DFT results

Experiment gives unstrained LaBr2 (P63/mmc) a volume of 33.71 Å³/atom (diffraction). With rVV10, we obtain for lanthanum(II) bromide (LaBr2) (space group R3m) (ε_biax = -1.2% in the (0001) plane) an average volume per atom of 33.4 A^3/atom.
Calculations on Zr2N (space group P-3m1) with TM yield an average volume per atom of 16.3 A^3/atom.
Calculations on PoSe2 (space group P-1) with PET-MAD-S 1.6+D3(BJ) (machine-learned potential) yield an average volume per atom of 29.2 A^3/atom.
Calculations on ScCu4Al (space group F-43m) with SevenNet-0 (machine-learned potential) yield an average volume per atom of 13.9 A^3/atom.
Calculations on SrCaS2 (space group R-3m) with MACE-MPA-0 (machine-learned potential) yield an average volume per atom of 25.6 A^3/atom.
Calculations on FrAgHgS2 (space group I-4m2) with PET-MAD-S 1.6+D3(BJ) (machine-learned potential) yield an average volume per atom of 27.4 A^3/atom.
Calculations on 1T-stannic sulfide (pressure: 1.5 GPa) with r2SCAN+D3(BJ) yield an average volume per atom of 21.9 A^3/atom.
With PET-OMAD-S (machine-learned potential), we obtain for AgTlI4 (space group I-4) (at 3 GPa) an average volume per atom of 33.1 A^3/atom.
Calculations on Ti2Al2CN (space group Imm2) with HSE06 yield an average volume per atom of 12.1 A^3/atom.
With r2SCAN, we obtain for CaLaNi (space group Cmcm) an average volume per atom of 29.5 A^3/atom.
Calculations on BaTaNbO6 (space group Cm) with r2SCAN+rVV10 yield an average volume per atom of 15.5 A^3/atom.
Calculations on BeZnTe2 (space group R3m) (ε_biax = +3% in the (0001) plane) with PBEsol yield an average volume per atom of 26.1 A^3/atom.